DFT results

CrThSe3 (space group Pnma); r²SCAN; Pugh ratio (K/G) 2.15; longitudinal sound velocity 3.93 km/s; S-wave velocity V$_{S}$ 2.11 km/s; average elastic wave velocity v$_{m}$ 2.35 km/s; Debye characteristic temperature 243 K; κ$_{ph}$,min 0.55 W/(m·K)
monoclinic V$_{2}$Rh$_{3}$Pt$_{3}$ (space group Pm); r²SCAN (remark: metallic, and in good metals electrons carry most of the heat); Pugh ratio (K/G) 2.43; longitudinal sound velocity 5.22 km/s; S-wave velocity V$_{S}$ 2.69 km/s; average elastic wave velocity v$_{m}$ 3.02 km/s; Debye characteristic temperature 372 K; κ$_{ph}$,min 1.0 W/(m·K)
monoclinic CsAc(CO$_{3}$)$_{2}$ (space group C2/c); r²SCAN; Pugh ratio (K/G) 2.47; longitudinal sound velocity 3.85 km/s; S-wave velocity V$_{S}$ 1.97 km/s; average elastic wave velocity v$_{m}$ 2.21 km/s; Debye characteristic temperature 257 K; κ$_{ph}$,min 0.66 W/(m·K)
hexagonal Mn$_{4}$ZnSnC$_{2}$ (space group P$\bar{6}$m2); r²SCAN (remark: metallic, and in good metals electrons carry most of the heat); Pugh ratio (K/G) 1.51; longitudinal sound velocity 5.24 km/s; S-wave velocity V$_{S}$ 3.11 km/s; average elastic wave velocity v$_{m}$ 3.44 km/s; Debye characteristic temperature 441 K; κ$_{ph}$,min 1.2 W/(m·K)
half-Heusler HoPtBi; r²SCAN (remark: metallic, and in good metals electrons carry most of the heat); Pugh ratio (K/G) 2.13; longitudinal sound velocity 3.59 km/s; S-wave velocity V$_{S}$ 1.93 km/s; average elastic wave velocity v$_{m}$ 2.15 km/s; Debye characteristic temperature 220 K; κ$_{ph}$,min 0.49 W/(m·K)
orthorhombic La$_{3}$Pd$_{3}$Zn$_{8}$ (space group Immm); r²SCAN (remark: metallic, and in good metals electrons carry most of the heat); Pugh ratio (K/G) 2.69; longitudinal sound velocity 3.93 km/s; S-wave velocity V$_{S}$ 1.96 km/s; average elastic wave velocity v$_{m}$ 2.20 km/s; Debye characteristic temperature 245 K; κ$_{ph}$,min 0.61 W/(m·K)
fcc La (space group Fm$\bar{3}$m); r²SCAN (remark: metallic, and in good metals electrons carry most of the heat); Pugh ratio (K/G) 2.11; longitudinal sound velocity 2.44 km/s; S-wave velocity V$_{S}$ 1.32 km/s; average elastic wave velocity v$_{m}$ 1.47 km/s; Debye characteristic temperature 131 K; κ$_{ph}$,min 0.25 W/(m·K); vs observed: Debye temperature 142 K (β, fcc); La (P63/mmc): longitudinal speed of sound 2.8 km/s, transverse speed of sound 1.5 km/s
SrMg2Sn4 (space group C2/c); r²SCAN (remark: metallic, and in good metals electrons carry most of the heat); Pugh ratio (K/G) 3.64; longitudinal sound velocity 3.29 km/s; S-wave velocity V$_{S}$ 1.48 km/s; average elastic wave velocity v$_{m}$ 1.66 km/s; Debye characteristic temperature 164 K; κ$_{ph}$,min 0.38 W/(m·K)
monoclinic AuTeI (space group P2$_{1}$/c); r2SCAN+rVV10; Pugh ratio (K/G) 2.31; longitudinal sound velocity 2.02 km/s; S-wave velocity V$_{S}$ 1.06 km/s; average elastic wave velocity v$_{m}$ 1.18 km/s; Debye characteristic temperature 110 K; κ$_{ph}$,min 0.22 W/(m·K)
SnBr2 (space group Pnma); r2SCAN+rVV10; Pugh ratio (K/G) 2.04; longitudinal sound velocity 2.32 km/s; S-wave velocity V$_{S}$ 1.26 km/s; average elastic wave velocity v$_{m}$ 1.41 km/s; Debye characteristic temperature 133 K; κ$_{ph}$,min 0.27 W/(m·K)
tetragonal Ca$_{2}$Pt$_{4}$SnGe$_{3}$ (space group P$\bar{4}$m2); r²SCAN (remark: metallic, and in good metals electrons carry most of the heat); Pugh ratio (K/G) 5.03; longitudinal sound velocity 3.76 km/s; S-wave velocity V$_{S}$ 1.49 km/s; average elastic wave velocity v$_{m}$ 1.69 km/s; Debye characteristic temperature 187 K; κ$_{ph}$,min 0.52 W/(m·K)
tetragonal Ti$_{5}$NbBi$_{2}$ (space group P$\bar{4}$m2); r²SCAN (remark: metallic, and in good metals electrons carry most of the heat); Pugh ratio (K/G) 2.26; longitudinal sound velocity 4.71 km/s; S-wave velocity V$_{S}$ 2.49 km/s; average elastic wave velocity v$_{m}$ 2.78 km/s; Debye characteristic temperature 311 K; κ$_{ph}$,min 0.76 W/(m·K)
rhombohedral MnRh$_{4}$Ge$_{2}$ (space group R$\bar{3}$m); r²SCAN (remark: metallic, and in good metals electrons carry most of the heat); Pugh ratio (K/G) 2.46; longitudinal sound velocity 5.54 km/s; S-wave velocity V$_{S}$ 2.85 km/s; average elastic wave velocity v$_{m}$ 3.19 km/s; Debye characteristic temperature 389 K; κ$_{ph}$,min 1.1 W/(m·K)
tetragonal LaRh$_{4}$In$_{6}$ (space group I$\bar{4}$2m); r²SCAN (remark: metallic, and in good metals electrons carry most of the heat); Pugh ratio (K/G) 3.17; longitudinal sound velocity 4.13 km/s; S-wave velocity V$_{S}$ 1.95 km/s; average elastic wave velocity v$_{m}$ 2.19 km/s; Debye characteristic temperature 234 K; κ$_{ph}$,min 0.57 W/(m·K)
orthorhombic Ti$_{4}$MnN$_{2}$ (space group Cmcm); r²SCAN (remark: metallic, and in good metals electrons carry most of the heat); Pugh ratio (K/G) 1.33; longitudinal sound velocity 8.01 km/s; S-wave velocity V$_{S}$ 4.91 km/s; average elastic wave velocity v$_{m}$ 5.42 km/s; Debye characteristic temperature 705 K; κ$_{ph}$,min 1.9 W/(m·K)
monoclinic ZnPdF$_{4}$ (space group C2/c); r²SCAN; Pugh ratio (K/G) 2.87; longitudinal sound velocity 5.02 km/s; S-wave velocity V$_{S}$ 2.45 km/s; average elastic wave velocity v$_{m}$ 2.75 km/s; Debye characteristic temperature 354 K; κ$_{ph}$,min 1.0 W/(m·K)
tetragonal RbBa$_{4}$Sb$_{3}$O (space group I4/mcm); r2SCAN+rVV10; Pugh ratio (K/G) 1.56; longitudinal sound velocity 3.20 km/s; S-wave velocity V$_{S}$ 1.88 km/s; average elastic wave velocity v$_{m}$ 2.08 km/s; Debye characteristic temperature 187 K; κ$_{ph}$,min 0.35 W/(m·K)
orthorhombic Y$_{2}$CuSi$_{3}$ (space group Imm2); r²SCAN (remark: metallic, and in good metals electrons carry most of the heat); Pugh ratio (K/G) 1.51; longitudinal sound velocity 6.44 km/s; S-wave velocity V$_{S}$ 3.82 km/s; average elastic wave velocity v$_{m}$ 4.23 km/s; Debye characteristic temperature 475 K; κ$_{ph}$,min 1.1 W/(m·K)
trigonal ZrMo$_{2}$O$_{8}$ (space group P$\bar{3}$m1); r²SCAN; Pugh ratio (K/G) 2.38; longitudinal sound velocity 3.51 km/s; S-wave velocity V$_{S}$ 1.82 km/s; average elastic wave velocity v$_{m}$ 2.04 km/s; Debye characteristic temperature 237 K; κ$_{ph}$,min 0.61 W/(m·K)
monoclinic Ba$_{4}$AlNbO$_{8}$ (space group P2$_{1}$/c); r²SCAN; Pugh ratio (K/G) 2.18; longitudinal sound velocity 4.80 km/s; S-wave velocity V$_{S}$ 2.56 km/s; average elastic wave velocity v$_{m}$ 2.86 km/s; Debye characteristic temperature 334 K; κ$_{ph}$,min 0.85 W/(m·K)
tetragonal U$_{2}$RhIn$_{8}$ (space group P4/mmm); r²SCAN (remark: metallic, and in good metals electrons carry most of the heat); Pugh ratio (K/G) 1.68; longitudinal sound velocity 3.80 km/s; S-wave velocity V$_{S}$ 2.19 km/s; average elastic wave velocity v$_{m}$ 2.43 km/s; Debye characteristic temperature 252 K; κ$_{ph}$,min 0.55 W/(m·K); vs observed: Debye temperature 150 K (tetragonal Ho2CoGa8-type, single crystal, calorimetric, specific heat)
tetragonal NiCuZn$_{6}$ (space group I4/mmm); r²SCAN (remark: metallic, and in good metals electrons carry most of the heat); Pugh ratio (K/G) 3.26; longitudinal sound velocity 4.49 km/s; S-wave velocity V$_{S}$ 2.10 km/s; average elastic wave velocity v$_{m}$ 2.36 km/s; Debye characteristic temperature 299 K; κ$_{ph}$,min 0.87 W/(m·K)
LaInB12 (space group Fm-3m); r²SCAN (remark: metallic, and in good metals electrons carry most of the heat); Pugh ratio (K/G) 1.39; longitudinal sound velocity 8.36 km/s; S-wave velocity V$_{S}$ 5.07 km/s; average elastic wave velocity v$_{m}$ 5.60 km/s; Debye characteristic temperature 760 K; κ$_{ph}$,min 2.1 W/(m·K)
KTe2F9 (space group P-1); r2SCAN+rVV10; Pugh ratio (K/G) 2.15; longitudinal sound velocity 3.10 km/s; S-wave velocity V$_{S}$ 1.66 km/s; average elastic wave velocity v$_{m}$ 1.86 km/s; Debye characteristic temperature 223 K; κ$_{ph}$,min 0.58 W/(m·K)